crystal & space group & case & theory & remark & result & measured \\
\hline
ZnWO4 & P2/c & - & DFT-HSE06 & - & wavenumber of the strongest Raman band above 50 cm⁻¹ at the HSE06 level 927 1/cm; dS/dΩ of the strongest Raman line with ω > 50 cm⁻¹ (HSE06) 486.0 10⁻⁹ per cm and steradian; total Raman dS/dΩ (HSE06, non-LO modes with ω > 50 cm⁻¹) 1356.4 10⁻⁹ per cm and steradian; fraction of the total integrated Raman intensity in the strongest peak (HSE06) 36 %; ω_max(Γ) in HSE06 without LO-TO splitting 927 1/cm & highest zone-centre phonon 906.9 cm⁻¹ (wolframite, 298 K, highest Raman-active mode, Ag; infrared modes not listed, Raman spectroscopy) \\
alpha-nitrate of potash & - & - & r2SCAN+rVV10 & - & total magnetic moment per atom 0.0 μB/atom & - \\
Na2Zn3F8 & C2/m, monoclinic & (111) slab & DFT-r2SCAN & - & γ_surf 0.5 J/m^2 & - \\
rock-salt calcia & Fm-3m, cubic & (111) slab & the study of adsorption in HSE06 (starting from r2SCAN's structures) & - & F adsorption energy (HSE06) -1.146 eV & - \\
CaThV2O8 & I-4m2, tetragonal & - & r2SCAN+U & - & total magnetic moment per atom 0.0 μB/atom & - \\
SbSiTe3 & R-3, rhombohedral & - & r2SCAN+rVV10, at 300 K with vibrations & - & r2SCAN volume at 300 K including vibrational effects 32.78 Å³ per atom & - \\
Bi16FeGe16Te47 & P1 & - & r2SCAN+rVV10 & - & modulus of rigidity (G) 12 GPa; Young's modulus E 32 GPa & - \\
Ti2CN & R-3m & - & DFT-r2SCAN & - & total magnetic moment per atom 0.0 μB/atom & - \\
ReP3 & Pnma, orthorhombic & - & r2SCAN+rVV10 & - & formation energy from the elements -0.4 eV atom⁻¹ & - \\
Cu15ZnAl4 & P4/mmm & - & DFT-r2SCAN & - & formation energy from the elements -0.2 eV atom⁻¹ & - \\
Fe5Ir & Cmmm, orthorhombic & - & DFT-r2SCAN & - & modulus of rigidity (G) 81 GPa; Young's modulus E 215 GPa & - \\
Cd2Ga2O5 & Pbca & - & DFT-HSE06 & - & calculated bandgap 2.4 eV & - \\
1T-ZrS2 & P-3m1 & Mn on Zr's site & r2SCAN+rVV10, against HSE06's band edges & - & acceptor ionization energy 1.00 eV; depth of the defect's deepest level from the nearer band edge 0.68 eV & - \\
AgAuCl4 & C2/c & (100) surface & r2SCAN+D4 & - & ionisation energy 7.0 eV & - \\
Zn16O15Se & Cm, monoclinic & - & B3LYP & - & average volume per atom 13 Å³ per atom & - \\
SrSeO3 (strontium selenite) & P2_1/m, monoclinic & - & HSE06 with spin-orbit coupling where it matters, at 300 K & - & n-type DOS effective mass m_d* at the HSE06 level 2.85 m₀ & - \\
CuMgInTe3 & Cm, monoclinic & - & derived from HSE06, and from the study of doping limits (r2SCAN+rVV10, against HSE06's band edges) & - & Fermi energy range ΔE_F between the two doping limits 0.67 eV & - \\
Sr2FeTaO6 & P2_1/c, monoclinic & (001) slab & DFT-r2SCAN & - & γ_surf 1.3 J/m^2 & - \\
Zr24W7ReN48 & Cm, monoclinic & - & DFT-r2SCAN & - & modulus of rigidity (G) 82 GPa; Young's modulus E 214 GPa & - \\
LaGeSe3 & P21/c & (100) surface & r2SCAN+rVV10 & - & γ_surf 0.5 J/m^2 & - \\
Mn4Fe3Al & Immm & (112) surface & DFT-r2SCAN & - & γ_surf 2.2 J/m^2 & - \\
V11Ge8 & Pnma, orthorhombic & - & DFT-r2SCAN & the magnetic order is undecided & largest atomic magnetic moment 1.39 Bohr magnetons; μ_0M 0.00 T; magnitude of the spin polarisation P at the Fermi energy 0.00 % & - \\
GdNi(SO4)(OH)3 & Pnma, orthorhombic & - & r2SCAN+U & - & average volume per atom 10 Å³ per atom & volume 10.25 Å³/atom (223 K, diffraction) \\
MgZn3Te4 & I-42m, tetragonal & (103) slab & r2SCAN+rVV10 & - & γ_surf 0.6 J/m^2 & - \\
MgZn3Se4 & I-42m, tetragonal & - & G0W0@r2SCAN & - & calculated G0W0 band gap 3.20 eV & - \\
V9C2N4 & P-3c1, trigonal & - & DFT-r2SCAN & - & total magnetic moment per atom 0.0 μB/atom & - \\
YBiTe3 & R3m, rhombohedral & - & r2SCAN+rVV10 & - & total magnetic moment per atom 0.0 μB/atom & - \\
Fe8Al3 & R-3m, rhombohedral & - & DFT-PBEsol & - & largest atomic magnetic moment 2.33 Bohr magnetons; μ_0M 1.46 T; magnitude of the spin polarisation P at the Fermi energy 23 %; magnetic energy difference ΔE = E_other − E_FM (lowest-energy other order) 12 meV per magnetic atom & - \\
TaPdPt2 & Pmmn, orthorhombic & - & r2SCAN+rVV10 & - & modulus of rigidity (G) 101 GPa; Young's modulus E 271 GPa & - \\
Lu6In5BO18 & Cm, monoclinic & - & r2SCANh & - & average volume per atom 13 Å³ per atom & - \\
Ta2Ir3B5 & Imm2, orthorhombic & (051) slab & DFT-r2SCAN & - & γ_surf 2.8 J/m^2 & - \\
MnNi2 & P4/mmm & (001) surface & DFT-r2SCAN & - & γ_surf 2.5 J/m^2 & - \\